Simulation summary

rhombohedral Cs₄PbBr₆ / r2SCAN+rVV10 (remark: the highest of several in any direction) / LO phonon frequency at Γ: 131 cm^-1
half-Heusler HfNiSn / r2SCAN+D4 / bulk modulus: 141 GPa
SrMg₃SiN₄ (#88) / PBE0 / formation energy per atom: -1.05 eV per atom
rock-salt RbF (Fm-3m) / r2SCAN+D4 / elastic constant C33: 66.9 GPa / elastic constant C44: 9.1 GPa / elastic constant C66: 9.1 GPa; vs observed: C44 9.1 GPa (rock salt, single crystal)
CsYTe₃O₈ (#148) / HSEsol / lattice constant a: 7.244 angstrom / lattice constant c: 28.777 angstrom; vs observed: a = 7.377, c = 28.933 Å (298 K, diffraction)
chalcostibite CuSbS₂ / GGA-PBEsol / lattice constant a: 6.011 angstrom / b: 3.763 angstrom / lattice constant c: 14.143 angstrom; vs observed: a = 6.016, b = 3.797, c = 14.499 Å (powder XRD, on the paper's own axes)
YRh2 (Fd-3m) / GGA-PBEsol / mean atomic volume: 17.2 Å³/atom; vs observed: volume 17.56 Å³/atom (diffraction)
Na2In2SiS6 (Cc), on the r2SCAN structure / LC-ωPBE / calculated bandgap energy: 8.55 eV; vs observed: band gap 3.27 eV (monoclinic)
L21 Ni₂HfGa / r2SCANh / formation energy per atom: -0.57 eV per atom
rock-salt SrTe (#225) / optB88-vdW / elastic constant C33: 85.4 GPa / elastic constant C44: 15.2 GPa / elastic constant C66: 15.2 GPa
α-KLuW₂O₈ / BLYP / mean atomic volume: 13.9 Å³/atom; vs observed: volume 12.85 Å³/atom (293 K, diffraction)
GdAgGe (#189) / B3LYP / lattice constant a: 7.339 angstrom / lattice constant c: 4.293 angstrom; vs observed: a = 7.154, c = 4.237 Å (single crystal, single-crystal X-ray diffraction)
Rb2CuVS4 (Fddd) / rev-vdW-DF2 / mean atomic volume: 26.0 Å³/atom; vs observed: volume 26.55 Å³/atom (293 K, diffraction)
Pt₅Se₄ (#14) / r²SCAN / crystal cohesive energy: 4.64 eV per atom
alpha-MnAs (P63/mmc) / vdW-DF2 / site-resolved spin magnetic moment of Mn: 3.31 μ_B / site-resolved spin magnetic moment of As: 0.14 μ_B; vs observed: ordered moment 2.7 μB (NiAs type, powder, for Mn, 293 K, magnetic form factor extrapolated to zero scattering vector, neutron diffraction), ordered moment 0.23 μB (NiAs type, for As, magnitude only, polarized neutron diffraction)
α-ZrCr₂ / vdW-DF3-opt2 / site-resolved spin magnetic moment of Cr: 0.00 μ_B